ZnSnS2 (P-3m1, trigonal) by PET-MAD-S 1.6 (machine-learned potential) → B_0 72 GPa
Zn3SeTeS (Cc, monoclinic) by Stillinger-Weber (force field) → G_VRH 34.17 GPa, polycrystalline Young's modulus (Hill) 89.91 GPa, maximum phonon frequency at Γ (simulation cell) 430.3 1/cm, ΔH_mix relative to Zn3SeTe2 (Cc) and Zn3SeS2 (Cc) 17.20 meV atom⁻¹, Poisson's ratio from the Hill-averaged bulk and shear moduli 0.316, longitudinal sound velocity v_l (polycrystalline) 5.005 km/s
AlN (P42/mnm), +1% biaxial strain in the (110) plane by GGA-PBEsol (remark: without LO-TO splitting) → highest phonon wavenumber at q = 0 (without LO–TO splitting) 792 1/cm [expt.: AlN (F-43m): highest zone-centre phonon = 646 cm⁻¹ (film, infrared spectroscopic ellipsometry)]
MoHfS2Te2 (P3m1, trigonal) by HSE → density of states within about 0.2 eV of the Fermi energy 0.199 states/eV per atom
BaHBrCl (Pm, monoclinic), +1% equibiaxial strain in (001) by r²SCAN → E_strain 0.773 meV atom⁻¹, mean in-plane stress (negative in compression) 0.472 GPa
Ga4InMgSe8 (F-43m, cubic) by r²SCAN → lowest optical phonon frequency at Γ (imaginary shown as negative) 50.49 1/cm
Pd3Ti (I4/mmm, tetragonal) by WC → calculated VBM–CBM gap 0.00 eV
WRuCo2 (P4/mmm) by LDA (VWN) → calculated VBM–CBM gap 0.00 eV
AlGaCu2Se4 (I-42m, tetragonal) by MACE-MPA-0 (machine-learned potential) → B_0 61 GPa
ZnRuY (P-6m2, hexagonal) by HSE (remark: doubtful: it includes the strain energy of another functional's geometry) → E_form -0.30 eV atom⁻¹
Ga2InBAs4 (R3m, rhombohedral), -1.6% equibiaxial strain in (0001) by HISS → volume 20.9 Å³ per atom
PdFe3B2 (Fmm2, orthorhombic) by HSE → volume 10.2 Å³ per atom
Zr3Ti3Mn2CoPd3 (Cmm2) by SevenNet-l3i5 (machine-learned potential) → volume 16.2 Å³ per atom
La2NiZn (Amm2), +1.5% biaxial strain in the (001) plane by PET-OMat-S (machine-learned potential) → volume 25.7 Å³ per atom
Au2As (Fm-3m) by SCAN → density of states within about 0.2 eV of the Fermi energy 0.272 states/eV per atom, avg. Fermi velocity v_F 8.816 10⁵ m/s
Mg3BeSeTe3 (Cm, monoclinic) by GGA-PBEsol → calculated E_g (direct) 2.013 eV
Sn2Si3 (Imm2), at 6 GPa by r²SCAN → lowest optical phonon frequency at Γ (imaginary shown as negative) 33.48 1/cm
NaYOsH6 (F-43m) by r²SCAN → lowest optical phonon frequency at Γ (imaginary shown as negative) 154.9 1/cm, one-third of the trace of the high-frequency dielectric tensor 4.827, n_∞ (orientational average) 2.197, linear birefringence (e-ray index minus o-ray index) 0.000
MoPt2-type VPt2 (Immm), -1% biaxial strain in the (001) plane by PET-MAD-S 1.6 (machine-learned potential) → E_strain 3.661 meV atom⁻¹, mean in-plane stress (negative in compression) -4.100 GPa
GaO (gallium monoxide) (Imm2, orthorhombic), under uniaxial strain of -1% in the [010] direction by DFT-LDA → volume 14.9 Å³ per atom
ZnCuIrBa (R3m, rhombohedral) by MACE-MPA-0 (machine-learned potential) → G_VRH 25.66 GPa, polycrystalline Young's modulus (Hill) 67.73 GPa, single-crystal elastic constant C11 135.1 GPa, single-crystal elastic constant C12 62.91 GPa, single-crystal elastic constant C13 21.57 GPa, single-crystal elastic constant C33 100.4 GPa
TaNO (C2/m), -2.4% biaxial strain in the (001) plane, other dimensions held by GGA-PBEsol → lowest optical phonon frequency at Γ (imaginary shown as negative) 75.83 1/cm, one-third of the trace of the high-frequency dielectric tensor 7.380, n_∞ (orientational average) 2.717
Sr4BaN2Te2 (C2/m, monoclinic) by GGA-PBEsol → E_form -1.04 eV atom⁻¹
LaGeAl (P-6m2, hexagonal) by GGA-PBEsol → volume 22.8 Å³ per atom [expt.: LaGeAl (I41md): volume = 23.23 Å³/atom (diffraction)]
Zr2Hf (P6/mmm, hexagonal) by GGA-PBEsol → ρλ perpendicular to the c-axis 14.18 10⁻¹⁶ Ω m², ρ × λ parallel to the c axis 13.36 10⁻¹⁶ Ω m²
AlIn3SbAs3 (Pm, monoclinic) by r²SCAN → calculated VBM–CBM gap 0.27 eV
Ba4ZnCd (Cmmm) by GGA-PBEsol → E_form -0.17 eV atom⁻¹
YGe2NbO8 (I-4, tetragonal), lattice fixed to that of ScGe2NbO8 by r²SCAN → mean distance to the closest neighbouring atom 1.812 Å, ⟨d⟩ from the Y site to its 8 NNs 2.258 Å
GaCuPdMg (F-43m, cubic), lattice fixed to that of MgPdCuSi by GGA-PBEsol → calculated VBM–CBM gap 0.00 eV
hexagonal Sc3In (P63/mmc) by r²SCAN → lowest optical phonon frequency at Γ (imaginary shown as negative) 85.90 1/cm
wurtzite CdSe (P63mc), +2% uniaxial strain along [1-100] by rSCAN → calculated E_g (direct) 0.986 eV [expt.: unstrained CdSe (P63mc): band gap = 1.7 eV (bulk)]
Ta2Ca3O8 (C2/m, monoclinic) by HSE → calculated E_g (direct) 5.952 eV